MgCd3S2Te2 (Fmm2) / DFT (r2SCAN) (remark: without LO-TO splitting) / highest optical phonon frequency at Γ 317 cm^-1
ZrTe₂ (Fd3̄m), lattice parameters set to TiTe₂ values / MACE-MPA-0 (machine-learned potential) (remark: without LO-TO splitting) / highest optical phonon frequency at Γ 210 cm^-1
NaZnAsO4 (I-4), +1% uniaxial strain along [100] / DFT (r2SCAN) (remark: without LO-TO splitting) / highest optical phonon frequency at Γ 838 cm^-1
B27 TiSi, [100]–[010] shear strain: +1.12% / DFT (r2SCAN) (remark: without LO-TO splitting) / highest optical phonon frequency at Γ 465 cm^-1
Ni₂LaCaSi₄ (Amm2), at 4 gigapascals / PET-MAD-S 1.6 (machine-learned potential) (remark: without LO-TO splitting) / highest optical phonon frequency at Γ 398 cm^-1
Ba5Bi2OS (P4/mmm) / MACE-MPA-0 (machine-learned potential) (remark: without LO-TO splitting) / highest optical phonon frequency at Γ 234 cm^-1
VTi₃C₂Sb₂ (P3m1) / DFT (PBEsol) (remark: without LO-TO splitting) / highest optical phonon frequency at Γ 640 cm^-1
Ag2MgGeSe2Te2 (C2) / DFT (PBEsol) (remark: without LO-TO splitting) / highest optical phonon frequency at Γ 264 cm^-1
CuGePTe (R3m) / DFT (PBEsol) (remark: without LO-TO splitting) / highest optical phonon frequency at Γ 350 cm^-1
Ni₃W₄ (P6/mmm) / EAM (force field) (remark: without LO-TO splitting) / highest optical phonon frequency at Γ 369 cm^-1
roquesite (InCuS₂) / DFT (PBEsol) (remark: without LO-TO splitting) / highest optical phonon frequency at Γ 320 cm^-1 [expt.: highest zone-centre phonon = 328 cm⁻¹ (infrared spectroscopy)]
chalcopyrite SnCdAs₂, uniaxial strain ε = +3% along [110] / DFT (r2SCAN) (remark: without LO-TO splitting) / highest optical phonon frequency at Γ 223 cm^-1
Al₃NP₂ (Imm2) / PBEsol+D3(BJ) (remark: without LO-TO splitting) / highest optical phonon frequency at Γ 669 cm^-1
YPdAuAg (I-4m2) / DFT (PBEsol) (remark: without LO-TO splitting) / highest optical phonon frequency at Γ 187 cm^-1
RhIrZrMg (F4̄3m) / SevenNet-l3i5 (machine-learned potential) (remark: without LO-TO splitting) / highest optical phonon frequency at Γ 258 cm^-1
WF₃ (C2/m), +1.6% equibiaxial strain in (001) / r2SCAN+rVV10 (remark: without LO-TO splitting) / highest optical phonon frequency at Γ 596 cm^-1